Computed values

Sc2AlN3 (scandium aluminum nitride) (Pmmm) | GGA-PBEsol (remark: doubtful: the gap is so narrow that the bands may be inverted) | electron effective mass m*: 0.17 m_e
B19 TiPt (Pmma) | GGA-PBEsol (remark: without LO-TO splitting) | ω_max(Γ): 258 1/cm
HfZrS2Te2 (P3m1) | optB88-vdW | lowest ω_opt(Γ) (< 0 if imaginary): 18.45 1/cm
fluorite-type PtSn2, +2% (111) biaxial strain | HSE | volume per atom: 23.0 Å³ per atom [expt.: unstrained PtSn2 (Fm-3m): volume 22.25 Å³/atom (diffraction)]
In2Ga3P3Sb2 (R3m) | SOGGA | E_f: -0.10 eV per atom
Ti2Mo2C3 (titanium molybdenum carbide) (C2/m), +2.25% biaxial strain in (001), no Poisson relaxation | r²SCAN (remark: without LO-TO splitting) | ω_max(Γ): 693 1/cm
AuMnS2 (gold manganese sulfide) (R-3m), lattice fixed to that of AuCoS2 | DFT-LDA | DOS near EF (about ±0.2 eV): 0.307 states/eV per atom | average vF: 1.995 10⁵ m/s | spin polarization P close to the Fermi level: -74.61 % | largest local magnetic moment (spin contribution): 1.859 μ_B
MnNbAl (P63/mmc) | GGA-PBEsol | bulk modulus B0: 151 GPa
B4NP2Sb (P3m1) | GGA-PBEsol | lowest ω_opt(Γ) (< 0 if imaginary): -56.46 1/cm
CaAg2InS4 (I-42m) | GGA-PBEsol | E_f: -0.73 eV per atom
Pd4AgAl5 intermetallic (P4/mmm) | PET-OMat-S (machine-learned potential) | bulk modulus B0: 132 GPa
Sc3Ru2Ni intermetallic (Cmmm) | r²SCAN | ρ(300 K): 6.5 uOhm cm